{"compound": "A-type yttrium(III) oxide", "space_group": "P-3m1", "system": "-3.6% uniaxial strain along [1-100], other dimensions held", "experiment": "unstrained Y2O3 (Ia-3): refractive index 1.89 (polycrystal, at 1060 nm)", "method": "HSE06+BSE", "BSE refractive index at 589 nm": 2.165}
{"compound": "ZnSb2O6 (zinc antimonate)", "space_group": "C2/m", "system": "at 10 GPa", "method": "HSE06+BSE", "BSE refractive index at 589 nm": 2.104}
{"compound": "BaCaZr2O6", "space_group": "P4/mmm", "system": "on the lattice of BaCaTi2O6", "method": "G0W0+BSE", "BSE refractive index at 589 nm": 2.086}
{"compound": "Xe", "space_group": "Fm-3m", "system": "at 4 GPa", "experiment": "Xe (solid, Fm-3m) at ambient pressure: refractive index 1.49 (at 488 nm, 60 K)", "method": "G0W0+BSE", "BSE refractive index at 589 nm": 1.774}
{"compound": "coesite (silicon dioxide)", "space_group": "C2/c", "system": "-1.6% biaxial strain in the (010) plane", "experiment": "unstrained SiO2 (moganite, C2/c): refractive index 1.52 (at 589 nm, mean index)", "method": "G0W0+BSE", "BSE refractive index at 589 nm": 1.608}
{"compound": "SnZn2SiO6", "space_group": "R3", "method": "HSE06+BSE", "BSE refractive index at 589 nm": 1.998}
{"compound": "magnesium metasilicate post-perovskite", "space_group": "Cmcm", "system": "+2.4% uniaxial strain along [100], other dimensions held", "experiment": "unstrained MgSiO3 (clinoenstatite): refractive index 1.654 (at 589 nm, single listed index)", "method": "HSE06+BSE", "BSE refractive index at 589 nm": 1.825}
{"compound": "Ge3Si3N8", "space_group": "R3", "system": "-1.5% uniaxial strain along [0001]", "method": "G0W0+BSE", "BSE refractive index at 589 nm": 2.168}
{"compound": "Cd2Zr3O8", "space_group": "C2/m", "system": "+1.5% biaxial strain in the (010) plane", "method": "HSE06+BSE", "BSE refractive index at 589 nm": 2.176}
{"compound": "Lu2ScAlO6", "space_group": "C2/m", "method": "HSE06+BSE", "BSE refractive index at 589 nm": 2.130}
{"compound": "SrHOBr", "space_group": "P63mc", "method": "HSE06+BSE", "BSE refractive index at 589 nm": 1.898}
{"compound": "NiPbH6", "space_group": "R-3m", "method": "HSE06+BSE", "BSE refractive index at 589 nm": 3.348}
{"compound": "La2Zr2O7 (lanthanum zirconate)", "space_group": "C2/m", "system": "-3% biaxial strain in the (001) plane", "method": "HSE06+BSE", "BSE refractive index at 589 nm": 1.990}
{"compound": "InBN2", "space_group": "P3m1", "system": "on the lattice of GaBN2", "method": "G0W0+BSE", "BSE refractive index at 589 nm": 2.535}
{"compound": "LuY2La3O9", "space_group": "P3m1", "system": "-2.25% biaxial strain in the (10-10) plane, other dimensions held", "method": "HSE06+BSE", "BSE refractive index at 589 nm": 2.165}
{"compound": "sinoite (disilicon dinitride oxide)", "system": "+2.4% shear strain between [100] and [010]", "experiment": "unstrained Si2N2O (sinoite, Cmc21): refractive index 1.85 (at 589 nm, greatest principal value)", "method": "HSE06+BSE", "BSE refractive index at 589 nm": 1.882}